triclinic Cu2HfSSe2 (space group P-1, #2), neutral Cu(Hf), pure-element reservoirs, 24-atom supercell by PET-OMat-S (machine-learned potential) => ΔE_f 4.34 eV
tetragonal CaPtPdGa2 (space group P4/nmm, #129) by r2SCAN+SOC => density of states within about 0.2 eV of the Fermi energy 0.429 states/eV per atom
Mn2ZnC (space group R3m), (11-20) surface, 7.0 Å film by MACE-MPA-0 (machine-learned potential) => surface energy per unit area 2.07 J/m²
triclinic silver dimolybdate (space group P-1, #2), Mn(Ag) (5-fold site), 1/8 substitution by HSE06 (remark: doubtful: the moment doesn't fit the electron count, so bands are partly filled on this k-mesh) => calculated largest gap near E_F 2.129 eV, calculated ε(lowest unoccupied) − ε(highest occupied) 0.000 eV, net magnetic moment of the simulation cell (spin only) 5 μB, maximum spin magnetic moment on a single atom 4.517 μB; vs observed: undoped Ag2Mo2O7 (P-1): band gap 2.63 eV (diffuse reflectance)
orthorhombic NbRuP (001) surface (space group Pnma, #62), film 14.3 angstroms in thickness by r²SCAN => surface energy per unit area 2.74 J/m²
monoclinic Ti6O7 (space group C2/m, #12), Se(O) (site 3 of 4), 1/14 substitution by r²SCAN => lattice parameter a 10.25 Å, cell length b 5.819 Å, lattice constant c 5.196 Å, mean dopant–neighbour distance over the 4 closest atoms 2.448 Å, volumetric strain based on volume per atom 4.997 %
Ca3Au3PSb2 (space group P-62m) by r2SCAN+rVV10 => calculated bandgap energy 0.00 eV
tetragonal FePtPdNi (space group I-4m2, #119) by PBEsol => lattice parameter a 3.797 Å, lattice constant c 7.222 Å, density 13.27 g/cc, mean nearest-neighbour (NN) spacing 2.620 Å, minimum nearest-neighbour distance 2.620 Å
monoclinic ZrCu9Zn2 (space group C2/m, #12), neutral Vac(Cu) (site 2 of 3), simulation box of 36 atoms by r²SCAN => density of states within about 0.4 eV of the Fermi energy 0.481 states/eV per atom
hexagonal ScPd2Zn3 (space group P6/mmm, #191), Pt(Pd), Pt doping level: 16.7% by vdW-DF3-opt2 => density of states within about 0.4 eV of the Fermi energy 0.551 states/eV per atom
monoclinic ordered Hf0.5Ti0.5Ni (010) surface (space group P2_1/m, #11), film 4.0 angstroms in thickness by r²SCAN => surface energy per unit area 2.19 J/m²
cubic Nb2CrMn (110) surface (space group Fm-3m, #225), film 6.5 angstroms in thickness by r²SCAN => magnetic moment per atom 0.73 Bohr magnetons per atom
monoclinic K2HgCl4 (010) surface (space group C2/m, #12), film 10.4 angstroms in thickness by HSE06 => valence band maximum below the vacuum level 7.87 eV
tetragonal Cu2CdO4 (space group I4_1/a, #88) by PBEsol => bulk modulus B 144 GPa
Fe2Co5Ge (space group Pbam), (100) surface, 12.2 Å film by HSE06 (remark: doubtful) => WF 3.97 eV
trigonal ZrTiSn2Se8 (space group P3m1, #156), neutral Vac(Se) (site 8 of 8), pure-element reservoirs, 48-atom supercell by LDA (remark: doubtful: it includes the strain energy of another functional's geometry) => ΔE_f 3.28 eV
monoclinic CdBe2Se3 (space group Cc, #9) by MS2 (remark: doubtful: it includes the strain energy of another functional's geometry) => ΔE_f -0.76 eV/atom
orthorhombic V3Ru (space group Cmcm, #63), Ta(V) (site 1 of 2), Ta doping level: 16.7% by r²SCAN => density of states within about 0.4 eV of the Fermi energy 0.650 states/eV per atom
monoclinic KNa2Au3C6 (space group C2/m, #12) by SOGGA => direction-averaged hole mass m_h (harmonic mean) 0.741 m_e, G_VRH 22.14 GPa, polycrystalline Young's modulus (Hill) 57.21 GPa, max. Γ phonon freq. (computed cell) 1994 cm-1, isotropic Poisson ratio (VRH) 0.292, polycrystalline P-wave velocity 3.787 km/s
cubic RuPdGa2 (110) surface (space group Fm-3m, #225), film 6.4 angstroms in thickness by BEEF-vdW (remark: doubtful: it includes the strain energy of another functional's geometry) => surface energy per unit area 1.12 J/m²
tetragonal Ag3Al5 (space group P4mm, #99) by r²SCAN => density of states within about 0.4 eV of the Fermi energy 0.290 states/eV per atom
Au3Ag2In2 (space group C2/m), (001) surface, 12.9 Å film by r²SCAN (remark: doubtful: it includes the strain energy of another functional's geometry) => surface energy per unit area 0.87 J/m²
Co3Cu4 (space group I4mm), (100) surface, 3.7 Å film by PBEsol => surface energy per unit area 2.28 J/m²
Na3TaS4 (space group I-42m) by SevenNet-0 (machine-learned potential) => G_VRH 5.30 GPa, polycrystalline Young's modulus (Hill) 14.73 GPa, C11 27.17 GPa, C12 17.77 GPa, C13 19.75 GPa, C33 32.31 GPa
hexagonal Ni5Si3 (space group P6_3/mcm, #193), vanadium substitutional on nickel (8-fold site), 1/20 substitution by r2SCAN+rVV10 => substitution energy 0.67 eV
tetragonal CaPd2In7 (space group I4/mmm, #139), neutral In(Pd), pure-element reservoirs, 30-atom supercell by r2SCAN+SOC (remark: doubtful: it includes the strain energy of another functional's geometry) => ΔE_f 1.71 eV
rhombohedral TbTlSe2 (11-20) surface (space group R-3m, #166), film 4.1 angstroms in thickness by PBEsol => surface energy per unit area 0.51 J/m²
PdCu8, (100) film, about 12 Å thick ({110} on the underlying cubic axes) by r²SCAN => WF 4.46 eV
Cr5B2P (space group Fmmm), Sb substituting for Cr (9-fold site), 1 in 20 by rSCAN (remark: doubtful: it includes the strain energy of another functional's geometry) => substitution energy 4.89 eV
rhombohedral Sc2AsPO6 (space group R3m, #160) by SOGGA11 => C44 5.73 GPa, max. Γ phonon freq. (computed cell) 825.6 cm-1, energy relative to the composition-weighted average of ScAsO3 and ScPO3 in their R3m forms 4.293 meV atom⁻¹, isotropic Poisson ratio (VRH) 0.387, polycrystalline P-wave velocity 5.429 km/s, isotropic aggregate V_S 2.332 km/s
hexagonal La3Rh2AgIn3 (10-10) surface (space group P-62m, #189), film 19.6 angstroms in thickness by PBEsol => density of states within about 0.2 eV of the Fermi energy 0.670 states/eV per atom
rhombohedral CoNi (space group R-3m, #166) by PBEsol => density of states within about 0.2 eV of the Fermi energy 1.123 states/eV per atom, avg. Fermi velocity v_F 3.023 10⁵ m/s, spin polarization near the Fermi level -71.43 %, maximum spin magnetic moment on a single atom 1.639 μB; vs observed: CoNi (alloy, Fm-3m): ordered moment 1.8 μB (for Co, neutron diffuse scattering)